First-principles data

hexagonal diamond Si [P63/mmc] / GGA-PBEsol / volume: 20.1 Å³/atom; vs lab value: Si (Fd-3m): volume 20.02 Å³/atom (300 K, diffraction)
alpha-MoB2, ε_[1-100] = +0.5%, uniaxial / DFT-LDA / volume: 8.5 Å³/atom; vs lab value: unstrained MoB2 (P6/mmm): volume 8.36 Å³/atom (diffraction)
Y2TaN3O [Immm], at 10 GPa / GGA-PBEsol / volume: 12.8 Å³/atom
Zr2S3 [C2/m], -0.75% uniaxial strain along [100] / SevenNet-0 (machine-learned potential) / volume: 20.6 Å³/atom
ZrB12 [Fm-3m], under biaxial strain of +2% in the (001) plane / r²SCAN / volume: 8.0 Å³/atom; vs lab value: unstrained ZrB12 (Fm-3m): volume 7.82 Å³/atom (293 K, diffraction)
La3NbO7 [Cmcm], ε_[010] = +0.8%, uniaxial / MACE-MPA-0 (machine-learned potential) / volume: 15.3 Å³/atom; vs lab value: unstrained La3NbO7 (Cmcm): volume 15.01 Å³/atom (diffraction)
Al4Pb [P-3m1] / PBEsol+D3 / volume: 19.4 Å³/atom
antiperovskite Y3TlC [Pm-3m] / GGA-PBEsol / volume: 22.9 Å³/atom
AgCO3 [R-3c], under biaxial strain of +3% in the (0001) plane / OFR2 / volume: 11.4 Å³/atom
Ga3Al5N8 [P1], P1 order with 50% unlike pairs / r²SCAN / volume: 10.8 Å³/atom
Na2SnBrI3 [I4mm], at 1.5 GPa / GGA-PBEsol / volume: 38.4 Å³/atom
Ba2FeMoO6 [P4/mmm] / PET-OMat-S (machine-learned potential) / volume: 13.7 Å³/atom; vs lab value: Ba2FeMoO6 (Fm-3m): volume 13.13 Å³/atom (diffraction)
VNb7 [P4/mmm] / OFR2 / volume: 17.1 Å³/atom
BaTa2Se2S4 [Cm], at 0.5 GPa / r²SCAN / volume: 27.7 Å³/atom
WCrNi [Imma], -1% biaxial strain in the (010) plane / GGA-PBEsol / volume: 12.1 Å³/atom
KTlCl2 [R-3m] / SevenNet-0 (machine-learned potential) / volume: 33.5 Å³/atom
NaCuIn2Se4 [C2] / vdW-DF-C09 / volume: 27.6 Å³/atom
Sb2Te3 [R-3c], ε_[1-100] = -1%, uniaxial / GGA-PBEsol / volume: 35.0 Å³/atom; vs lab value: unstrained Sb2Te3 (R-3m): volume 31.24 Å³/atom (diffraction)
CdTiN2 [Pna21] / GGA-PBEsol / volume: 13.8 Å³/atom
Au4Cu4Ge [I4/mmm] / r²SCAN+SOC / volume: 14.9 Å³/atom
Sr2RhCoSi2 [P-4m2], under biaxial strain of +2.4% in the (001) plane / r²SCAN / volume: 24.5 Å³/atom
ZrS [P4/nmm], under biaxial strain of -3% in the (110) plane / r²SCAN / volume: 17.1 Å³/atom; vs lab value: unstrained ZrS (P4/nmm): volume 19.88 Å³/atom (diffraction)
Ba4Zn6TlSiSn8 [I-42m] / GGA-PBEsol / volume: 25.7 Å³/atom
Ga4SbN3 [P63mc] / PET-OMat-S (machine-learned potential) / volume: 15.6 Å³/atom
Ti2Mn3Al [Cmmm] / r²SCAN (remark: doubtful) / volume: 14.3 Å³/atom
Ti2SnPtS8 [P3m1] / rev-vdW-DF2 / volume: 20.1 Å³/atom
Ru2As3Bi [Pm] / GGA-PBEsol / volume: 18.3 Å³/atom
Pd3Cd [P63/mmc] / MACE-MPA-0 (machine-learned potential) / volume: 16.6 Å³/atom
Y4Sb3S [Pmm2] / BEEF-vdW / volume: 28.9 Å³/atom
Li3AuF6 [R3] / GGA-PBEsol / volume: 10.7 Å³/atom
Zr5Ru4In [P4/mmm], ε_[100] = -1.2%, uniaxial / HSE / volume: 18.0 Å³/atom
W2Pt4CuNi [P4/nmm] / GGA-PBEsol / volume: 14.0 Å³/atom